Calculated properties

Task: estimate the hybrid DFT (HSE06) result for CoIn2SnO6 [R3].
Answer: computed smallest direct gap 2.15 eV and computed band gap with SOC 2.15 eV

Q: What does hybrid DFT (HSE06) give for Sr2UO4 [Pbam]?
A: The computed smallest direct gap is 2.28 eV.

Task: estimate the hybrid DFT (HSE06) result for Ag2Mg2SeO6 [C2/m].
Answer: computed smallest direct gap 2.58 eV and computed band gap with SOC 2.34 eV

Q: What does hybrid DFT (HSE06) give for Ca5GeSb2 [Pnma]?
A: The computed smallest direct gap is 0.65 eV, the computed band gap with SOC is 0.60 eV and the computed lowest direct energy gap with spin–orbit effects is 0.60 eV.

Task: estimate the hybrid DFT (HSE06) result for Ca2YRuO6 [Pc].
Answer: computed smallest direct gap 2.94 eV

Task: estimate the hybrid DFT (HSE06) result for Bi2Cu2PuO4S2 [I4/mmm].
Answer: computed smallest direct gap 0.50 eV

Task: estimate the hybrid DFT (HSE06) result for W2(PO4)3 [P21/c].
Answer: computed smallest direct gap 1.41 eV

Q: What does hybrid DFT (HSE06) give for FrCmTe2 [P63/mmc]?
A: The computed smallest direct gap is 2.01 eV and the computed band gap with SOC is 1.75 eV.

Q: What does r2SCAN+rVV10 give for K3Ac3US8 [R-3m]?
A: The computed smallest direct gap is 1.01 eV and the computed band gap with SOC is 0.86 eV.

Task: estimate the hybrid DFT (HSE06) result for Tl2Pu2HfSe6 [C2/m].
Answer: computed smallest direct gap 2.01 eV

Q: What does hybrid DFT (HSE06) give for BaPdP [P21/c]?
A: The computed smallest direct gap is 0.82 eV and the computed band gap with SOC is 0.49 eV.

Task: estimate the hybrid DFT (HSE06) result for tetradymite (Bi2Te2S).
Answer: computed smallest direct gap 0.78 eV, computed band gap with SOC 0.17 eV and computed lowest direct energy gap with spin–orbit effects 0.17 eV
In the lab, it shows a band gap of 0.22 eV (polycrystal, from the Seebeck coefficient against temperature).